crystal & symmetry & system & method & remark & result & experiment \\
\hline
monoclinic cesium cadmium arsenide (CsCdAs) & No. 12 & - & r²SCAN & doubtful & static εr 12.5 & - \\
monoclinic ScPO4 (scandium(III) phosphate) & No. 14 & - & LDA & - & mean atomic volume 9.0 A^3/atom & ScPO4 (I41/amd): volume = 10.43 Å³/atom (diffraction) \\
orthorhombic WTaMo4 intermetallic & No. 65 & - & PET-MAD-S 1.6 (machine-learned potential) & without LO-TO splitting & highest Γ-point phonon frequency 232 cm^-1 & - \\
tetragonal La3RuZn2 intermetallic & No. 123 & biaxially strained by -1.6% in the (001) plane & OFR2 & - & mean atomic volume 24.0 A^3/atom & - \\
hexagonal gold silver indium oxide (AuAgIn2O4) & No. 187 & at 4 GPa & HSE06 & - & computed direct band gap 2.339 eV & - \\
Ca3MgCu2 & P4/mmm & - & BEEF-vdW & - & mean atomic volume 26.2 A^3/atom & - \\
tetragonal titanium zirconium vanadium germanide (Ti2ZrVGe2) & No. 115 & - & PBEsol & - & bulk modulus B 137 GPa & - \\
monoclinic lithium cobalt tin oxide (Li2CoSnO4) & No. 10 & - & r²SCAN & - & mean atomic volume 9.9 A^3/atom & - \\